DFT results

ScInAl$_{2}$N$_{4}$ (space group P2/m, #10), ε$_{biax}$ = +2% in the (001) plane
functional: OFR2
atomic volume: 10.5 Å³ per atom

zinc-blende CdTe (space group F$\bar{4}$3m, #216)
functional: AFQMC
E$_{coh}$: 2.291 eV per atom
measured: cohesive energy = 99 kcal/mol, or 2.15 eV per atom

TlCaRhI$_{6}$ (space group P312, #149)
functional: DFT-PBEsol
hole effective mass m$_{h}$* harmonically averaged over directions: 0.435 mₑ
VRH shear modulus G: 5.05 GPa
isotropic Young's modulus in the Voigt–Reuss–Hill (VRH) scheme: 13.70 GPa
elastic stiffness coefficient c$_{11}$: 26.52 GPa
elastic stiffness coefficient c$_{12}$: 17.46 GPa

LuSnO2 (space group C2/m)
functional: DFT-HSE06
density of states N(E) averaged over approximately E$_{F}$ ± 0.4 eV: 0.115 states/eV per atom

wurtzite CdS, -0.75% strain applied along the [1$\bar{1}$00] axis
functional: PET-OMAD-S (machine-learned potential)
E$_{strained}$ − E$_{unstrained}$: 0.205 meV atom⁻¹
tension-positive uniaxial stress: -0.350 GPa

BaGaAlSe4 (space group P4/nbm)
functional: DFT (LDA)
remark: doubtful: it includes the strain energy of another functional's geometry
ΔE$_{f}$: -1.17 eV per atom

Ta$_{4}$NbW (space group C2/m, #12), ε$_{biax}$ = -1.6% in the (010) plane
functional: r2SCAN+D3(BJ)
density of states N(E) averaged over approximately E$_{F}$ ± 0.2 eV: 1.070 states/eV per atom
E$_{strained}$ − E$_{unstrained}$: 8.946 meV atom⁻¹
mean in-plane stress (negative in compression): -5.181 GPa

Ta$_{2}$Si (space group I4/mcm, #140), uniaxial [100] strain of +2.4%, laterally clamped
functional: DFT-PBEsol
lowest zone-center optical phonon frequency (negative if imaginary): 105.7 cm-1

HfCoAl$_{5}$ (space group P4/mmm, #123)
functional: DFT-PBEsol
atomic volume: 15.7 Å³ per atom

Hf2Mn3Ir (space group R-3m)
functional: DFT-PBEsol
remark: not the ground state
density of states N(E) averaged over approximately E$_{F}$ ± 0.2 eV: 1.200 states/eV per atom
spin polarization around the Fermi energy: -1.57 %
maximum spin magnetic moment on a single atom: 0.679 Bohr magnetons

Ga$_{3}$P$_{2}$Sb (space group Cm, #8)
functional: DFT-r2SCAN
density ρ: 4.745 g/cm3
nearest-neighbor distance averaged over all atoms: 2.404 Å
lattice parameter a: 17.50 Å
b: 4.014 Å
c-axis length: 8.045 Å
angle between the a and c axes of the conventional cell: 103.4 °

TiPt2Se4Te2 (space group P-3m1), -2% uniaxial strain along [11-20]
functional: DFT-PBEsol
density of states N(E) averaged over approximately E$_{F}$ ± 0.2 eV: 0.427 states/eV per atom
maximum spin magnetic moment on a single atom: 0.000 Bohr magnetons

HfZr$_{2}$TiO$_{8}$ (space group Pm, #6), ε$_{biax}$ = +3% in the (001) plane, all other strains zero
functional: DFT-HSE06
computed min. direct gap: 4.995 eV

ZrTa2 (space group Fd-3m)
functional: rMS-RPBEl
density of states N(E) averaged over approximately E$_{F}$ ± 0.2 eV: 2.067 states/eV per atom

Na$_{2}$ZnO$_{2}$ (space group I4/mmm, #139)
functional: DFT-HSE06
computed E$_{gap}$: 3.17 eV

Ba$_{4}$PBiO (space group I4mm, #107), shear strain of +0.75% between the [100] and [001] directions
functional: DFT-r2SCAN
remark: without LO-TO splitting
highest phonon wavenumber at q = 0 (without LO–TO splitting): 281 cm-1

Ca4P2O (space group I4/mmm)
functional: DFT-HSE06
computed E$_{gap}$: 2.07 eV

K$_{2}$MoF$_{5}$ (space group P4/mmm, #123)
functional: TASK
remark: not the ground state; doubtful
hole effective mass m$_{h}$* harmonically averaged over directions: 2.789 mₑ

orthorhombic LaScO3 (space group Pnma), +1.2% uniaxial strain along [010]
functional: GW (G₀W₀@r2SCAN)
computed E$_{gap}$: 6.59 eV
measured: unstrained LaScO3 (Pnma): band gap = 6.0 eV (onset of optical conductivity)

NaAuBaTeSe (space group P2, #3), -2.4% strain applied along the [010] axis
functional: DFT-r2SCAN
static ε$_{r}$: 11.2

BaMg$_{2}$As$_{2}$ (space group P$\bar{3}$m1, #164), at the lattice parameters of BaMg$_{2}$P$_{2}$
functional: DFT-r2SCAN
nearest-neighbor distance averaged over all atoms: 2.765 Å
average nearest-neighbor distance at the 4-coordinate As site: 2.645 Å

YZrCu$_{2}$In$_{2}$ (space group P$\bar{6}$m2, #187)
functional: DFT-HSE06
ΔE$_{f}$: -0.37 eV per atom

CoMn7 (space group Fm-3m), on the lattice of CoNi7
functional: PET-OMat-S (machine-learned potential)
lowest zone-center optical phonon frequency (negative if imaginary): 107.3 cm-1

Cu2CdSiS4 (space group I-42m)
functional: DFT (LDA)
atomic volume: 18.1 Å³ per atom
measured: Cu2CdSiS4 (Pmn21): volume = 19.24 Å³/atom (diffraction)

TaRh$_{2}$Al (space group P4/mmm, #123)
functional: DFT-PBEsol
θ$_{D}$^el: 427.8 K

ScY2AlN4 (space group I-4)
functional: DFT-PBEsol
incompressibility: 140 GPa

BaHfS$_{3}$ (space group R$\bar{3}$c, #167)
functional: DFT-HSE06
atomic volume: 24.6 Å³ per atom

Sr$_{5}$MgS$_{6}$ (space group C2/m, #12)
functional: DFT-HSE06
computed E$_{gap}$: 3.54 eV

VTaGe$_{4}$ (space group P$\bar{1}$, #2)
functional: HSE12
density of states N(E) averaged over approximately E$_{F}$ ± 0.4 eV: 0.260 states/eV per atom

YHBrI (space group P63mc), +1% uniaxial strain along [0001]
functional: r2SCAN+D3(BJ)
remark: without LO-TO splitting
highest phonon wavenumber at q = 0 (without LO–TO splitting): 1013 cm-1

Ag$_{2}$HgSiSe$_{4}$ (space group I$\bar{4}$2m, #121)
functional: DFT-PBEsol
atomic volume: 25.1 Å³ per atom

Ti$_{3}$Si$_{4}$C$_{7}$ (space group R3m, #160), ε$_{biax}$ = -1% in the (10$\bar{1}$0) plane
functional: r2SCAN+D3(BJ)
E$_{strained}$ − E$_{unstrained}$: 3.199 meV atom⁻¹
mean in-plane stress (negative in compression): -4.566 GPa